DFT results

Within GGA-PBEsol, tetragonal MoVB₂ [I4₁md] is found to have a density of states within about 0.2 eV of the Fermi level of 0.436 states/eV per atom.
Within PBE+D3(BJ), trigonal CdBeSSe [P3m1] is found to have an elastic constant C33 of 165.3 GPa, an elastic constant C44 of 22.09 GPa, a Poisson's ratio (Hill average) of 0.324, a longitudinal speed of sound in a polycrystal of 4.515 km/s, a transverse speed of sound in a polycrystal of 2.304 km/s and an elastic Debye temperature of 280.9 K.
Within PW91, B11 TiAg (+1.5% equibiaxial strain in (001)) is found to have a calculated band gap of 0.00 eV.
ilmenite-type ZnSnO3 [R-3] was studied in PET-OMat-S (machine-learned potential) (remark: without LO-TO splitting), where its highest zone-center phonon frequency equals 583 cm-1.
HfCoSi [F-43m] (-0.75% biaxial strain in the (110) plane) was studied in LDA, where its density of states within about 0.2 eV of the Fermi level equals 1.678 states/eV per atom, its mean Fermi velocity equals 1.622 10⁵ m/s, its spin polarisation near the Fermi level equals -11.46 % and its largest spin moment on one atom equals 0.287 μB.
Within GGA-PBE, tetragonal Li₄SrS₂Br₂ [P4/mmm] is found to have a bulk modulus of 28 GPa.
Pb2TiSnO6 [Amm2] was studied in SevenNet-0 (machine-learned potential), where its shear modulus (Hill average) equals 32.02 GPa and its Young's modulus (Hill average) equals 83.87 GPa.
Within GGA-PBEsol, orthorhombic Ti₃Ru₂Al₃ [Pmm2] is found to have a calculated band gap of 0.00 eV.
Within Tersoff (force field), 2H-SiC [P63mc] (remark: without LO-TO splitting) is found to have a highest zone-center phonon frequency of 990 cm-1. Measurements on SiC (3-layer polytype, F-43m) find a highest zone-centre phonon of 795 cm⁻¹ (Raman).
Within GGA-PBEsol, IrMoO5 [Amm2] is found to have a formation energy of -1.36 eV/atom.
A 2D sheet of NbSSe (biaxial strain ε∥ = +1%) was studied in GGA-PBE, where its density of states within about 0.2 eV of the Fermi level equals 0.968 states/eV per atom, its energy relative to the unstrained cell equals 2.816 meV/atom and its mean in-plane stress, positive in tension equals 1.248 N/m.
rhombohedral GaBPSb [R3m] was studied in r²SCAN, where its density of states within about 0.2 eV of the Fermi level equals 0.330 states/eV per atom and its mean Fermi velocity equals 9.384 10⁵ m/s.
Within GGA-PBE, tetragonal KAgIn₂S₄ [I-4] is found to have a hole mass (harmonic mean over directions) of 2.336 m_e.
TaNbCSi [R3m] was studied in PET-OMat-S (machine-learned potential), where its shear modulus (Hill average) equals 38.82 GPa, its Young's modulus (Hill average) equals 108.9 GPa, its elastic constant C11 equals 255.6 GPa, its elastic constant C12 equals 130.0 GPa, its elastic constant C13 equals 161.9 GPa and its elastic constant C33 equals 258.7 GPa.
hexagonal CoTe (cobalt monotelluride) [P6₃/mmc] (+1.5% equibiaxial strain in (0001)) was studied in PBE+SOC, where its calculated band gap equals 0.00 eV.
Within rigid-ion Morse (force field), trigonal CaZn₃O₄ [P3m1] is found to have a volume of 13.2 Å³/atom.